compound & symmetry & method & V/N [Å3/atom] & experimental value \\
\hline
tetragonal barium strontium telluride BaSrTe₂ & P4/mmm, no. 123 & MS-B86bl & 42.1 & - \\
MgP2O6 & C2/m & rMS-RPBEl & 11.9 & - \\
tetragonal rhodium nickel antimonide RhNiSb & P4/nmm, no. 129 & vdW-DF2 & 17.3 & - \\
rhombohedral sodium nickel oxide Na₂NiO₂ & R-3m, no. 166 & r2SCAN meta-GGA & 14.3 & Na2NiO2 (Cmc21): volume = 11.84 Å³/atom (diffraction) \\
AuBe5-type ZrCu₅ & - & EAM (force field) & 12.9 & - \\
trigonal Ta-Nb-Rh compound Ta₂NbRh₉ & P-3m1, no. 164 & BEEF-vdW & 14.9 & - \\
tetragonal Ca₂Au₂SeTeF₂ & P4mm, no. 99 & DFT (PBEsol) & 18.8 & - \\
cubic Mg-Pt-Cu compound MgPt₆Cu & Fm-3m, no. 225 & SG4 & 14.5 & - \\